crystal  symmetry  system  expt.  method  remark  result
Ga3P2N  Cmc2_1, No. 36  +1.6% axial strain in the [001] direction  -  vdW-DF-cx  -  computed smallest direct gap 1.315 eV
HfTi3O8  Cm  -  -  PW91  doubtful  mean electron mass 2.32 electron masses
CaMgSi  Pnma, No. 62  +0.8% axial strain in the [001] direction  -  PBE  -  longest distance from Si to its first shell of neighbours 3.204 Å; mean transverse strain -0.179 %
ZnTiWO6  Cm  -  -  LDA  doubtful  hole mass (harmonic mean over directions) 1.837 m_e
Zn3SO2  Cmc2_1, No. 36  -  -  PBE  -  hole mass (harmonic mean over directions) 0.464 m_e
omega-Ta  P6/mmm  -  Ta (Im-3m): density = 16.654 g/cm³ (at STP)  PBE  -  density 16.12 g/cm³; mean distance to the nearest neighbour 2.730 Å; lattice constant a 4.863 Å; lattice constant c 2.730 Å; mean distance from the Ta site to its first shell of neighbours 3.004 Å
LaRhGe3  I4mm, No. 107  (001) in-plane biaxial strain of -1%  unstrained LaRhGe3 (I4mm): band gap = 0 eV (a metal, no gap)  r²SCAN  -  computed band gap 0.0 eV
GeSiN2O  Cc  -  -  B3LYP  -  computed smallest direct gap 5.792 eV
CoNiSi4  C2/m, No. 12  (001) in-plane biaxial strain of +1%  -  SevenNet-l3i5 (machine-learned potential)  -  energy relative to the unstrained cell 1.167 meV/atom; mean in-plane stress, positive in tension 1.451 GPa
NaCs3H4  Pmmm, No. 47  -  -  PBE  -  mean electron mass 0.49 electron masses
Ba2RuPbO6  P4/mmm, No. 123  +3.6% [100] uniaxial strain, lateral dimensions fixed  -  PBE  -  net moment 0.3 μB per atom
Cd2SeTe  P3m1, No. 156  -  -  PET-OMat-S (machine-learned potential)  -  shear modulus (Hill average) 14.01 GPa; Young's modulus (Hill average) 37.50 GPa; elastic constant C11 58.31 GPa; elastic constant C12 31.42 GPa; elastic constant C13 25.77 GPa; elastic constant C33 65.26 GPa
CrPtS4  P2/m  +2% biaxial strain in the (100) plane  -  vdW-DF-cx  -  density of states within about 0.2 eV of the Fermi level 0.428 states/eV per atom; spin polarisation near the Fermi level 34.39 %; largest spin moment on one atom 2.774 μB
Sc2InN3  P-3m1, No. 164  -2% axial strain in the [0001] direction  -  r²SCAN  -  static permittivity 39
PbZnSe2  -  2D form, in-plane ε_xx = ε_yy = +3%  -  LDA  -  energy relative to the unstrained cell 15.96 meV/atom; mean in-plane stress, positive in tension 2.366 N/m
SrSnO3  Pm-3m, No. 221  at the lattice parameters of BaSnO3  -  MACE-MPA-0 (machine-learned potential)  -  longitudinal speed of sound in a polycrystal 6.004 km/s; transverse speed of sound in a polycrystal 3.639 km/s; elastic Debye temperature 489.3 K